First-principles data

Compound  Space group  Method  Volume [Å³ per atom]  experiment
NiLu2O5  C2/m, No. 12  r²SCAN+U  11.9  -
InRb7Ge8Te12  R3, No. 146  r²SCAN+rVV10  36.9  -
Fe2V2C3  C2/m, No. 12  DFT (r2SCAN)  9.4  -
Rh3Co2Sr  P6/mmm, No. 191  DFT (r2SCAN)  16.8  -
PtBi2O6  C2/c, No. 15  r²SCAN+rVV10  12.7  -
C5N4  R3c, No. 161  r²SCAN+rVV10  13.8  -
CrLaC2  P6_3/mmc, No. 194  DFT (r2SCAN)  13.4  -
AlCo7  P-6m2, No. 187  DFT (r2SCAN)  10.9  -
Fe4BiTlO9  Pmc2_1, No. 26  DFT (r2SCAN)  13.3  -
Mg3B2N4  P4_2/n, No. 86  DFT (r2SCAN)  13.9  -
beta-MoGe2  I4/mmm  DFT (r2SCAN)  15.0  MoGe2 (Pnma): volume = 15.65 Å³/atom (diffraction)
Mn2CuNaSe3  Cmcm, No. 63  DFT (r2SCAN)  22.2  -